DFT results

PBEsol+D3 predicts that Mg5S4Te (I-4m2, #119) has a volume per atom of 24.3 A^3/atom.

TM predicts that rocksalt GaN (Fm-3m, #225) ((110) biaxial strain, ε = +4.5%) has a volume per atom of 10.2 A^3/atom. Experimentally, unstrained GaN (P63mc) has a volume of 11.52 Å³/atom (diffraction).

HSE06 predicts that Sn5C (P-6m2) has a volume per atom of 28.3 A^3/atom.

PET-OMAD-S (machine-learned potential) predicts that ZnHgAl (P4/nmm, #129) has a volume per atom of 18.3 A^3/atom.

PBEsol gives trirutile MgBi2O6 ((001) biaxial strain, ε = +1%) a volume per atom of 13.0 A^3/atom.

PET-OMat-S (machine-learned potential) predicts that HfZrAl (P63/mmc) has a volume per atom of 20.3 A^3/atom.

PBEsol gives scheelite-type SrWO4 a volume per atom of 14.4 A^3/atom.

SevenNet-0 (machine-learned potential) gives Ba2ZnF6 (P-3m1, #164) (-0.75% uniaxial deformation along [0001]) a volume per atom of 15.3 A^3/atom.

PET-OMAD-S (machine-learned potential) gives LaMo2B2N (I4/mmm, #139) a volume per atom of 13.3 A^3/atom.

r²SCAN gives Pb5SSeTe3 (R3m, #160) a volume per atom of 32.0 A^3/atom.

r2SCAN+D3(BJ) gives Zn6Te5S (Cm, #8) ((001) biaxial strain, ε = -1%) a volume per atom of 26.4 A^3/atom.

PBEsol predicts that Zn2GeSiSbP3 (P1, #1) has a volume per atom of 21.0 A^3/atom.

r²SCAN gives BaSrCa2P2O (I4mm) (+0.5% uniaxial strain along [001]) a volume per atom of 24.8 A^3/atom.

PBEsol gives Heusler FeCo2Ge (Fm-3m, #225) (+1.2% uniaxial deformation along [110]) a volume per atom of 11.3 A^3/atom.

PBEsol predicts that ZrZn2Ga (P4/mmm) has a volume per atom of 16.0 A^3/atom.

r²SCAN gives LiZnSbO4 (I-4) a volume per atom of 13.8 A^3/atom.